Computed values

| Formula | Symmetry | System | measured | Functional | Remark | Result |
|---|---|---|---|---|---|---|
| Li₂BrCl | P4/mmm | - | - | DFT-PBE | - | Hill-averaged shear modulus G_H 18.09 GPa; VRH-averaged elastic modulus E 45.05 GPa; excess enthalpy over a mechanical mixture of Fm3̄m LiCl and Fm3̄m LiBr 14.63 meV atom⁻¹; ν_H 0.245; longitudinal acoustic velocity (polycrystalline average) 4.359 km/s; S-wave velocity of the polycrystalline material 2.534 km/s |
| La₆In₂CO | P4/mmm | Se substitutional on O, site fraction 1/4 | - | SevenNet-l3i5 (machine-learned potential) | - | substitution energy E_sub 2.95 eV |
| scandium(III) oxide | C2/m | (1 0 0) slab, 5.6 Å slab | - | DFT-PBEsol | - | mean NN distance 2.022 Å; slab thickness between the outermost nuclei 4.269 Å; shortest interatomic contact 2.004 Å |
| stishovite (silicon dioxide) | - | - | formation enthalpy = -874.4 kJ/mol (stishovite, 298 K) | r²SCAN+D3(BJ) | - | formation energy -2.94 eV/atom |
| PtNiAl₃ | P3m1 | - | - | DFT-PBEsol | doubtful: it includes the strain energy of another functional's geometry | formation energy -0.77 eV/atom |
| Pd₂Cd₃HgAl₂ | Pm | - | - | DFT-PBE | doubtful: it includes the strain energy of another functional's geometry | excess enthalpy over a mechanical mixture of Pm PdCd₂Al and Pm PdHg₂Al 9.296 meV atom⁻¹ |
| L12 Fe₃Pt | - | (1 1 1) slab, 8.5 Å slab | - | WC | - | work function φ 5.02 eV |
| orthorhombic germanium monosulfide | Pnma | 2D slab, 4 layers thick | GeS (orthorhombic layered, Pnma): ionisation energy = 5.74 eV (XPS) | rev-vdW-DF2 | - | ionization energy 5.10 eV |
| anhydrite (calcium sulphate) | Cmcm | (1 0 0) slab, 7.0 Å slab | - | PBE0@PBE | - | calculated band gap 8.23 eV |
| LaY | P6̄m2 | (112̄0) slab, 7.1 Å slab | - | DFT (LDA) | - | mean NN distance 3.407 Å; slab thickness between the outermost nuclei 5.425 Å; shortest interatomic contact 3.390 Å |
| BiSbSe₂I₂ | P2₁/m | - | - | PBE+D3(BJ) | - | average electron effective mass 0.28 m₀ |
| HfGeZrTiO₈ | P2 | - | - | DFT-PBEsol | - | formation energy -2.97 eV/atom |
| TaWSi₄ | Cmmm | (0 1 0) slab, 4.0 Å slab | - | r²SCAN+SOC | doubtful: it includes the strain energy of another functional's geometry | surface energy per unit area 2.37 J/m² |
| Pd | Fm-3m | (111) surface, 8.9 Å film | Pd (fcc, Fm-3m): mean surface energy = 2.1 J/m² | MEAM (force field) | - | surface energy per unit area 1.43 J/m² |
| HfMnGe | P6̄2m | (101̄0) slab, 11.3 Å slab | - | SevenNet-0 (machine-learned potential) | - | surface energy per unit area 1.92 J/m² |
| ScInN2 | I41/amd | (001) surface, 4.5 Å film | - | PET-MAD-S 1.6 (machine-learned potential) | - | surface energy per unit area 1.11 J/m² |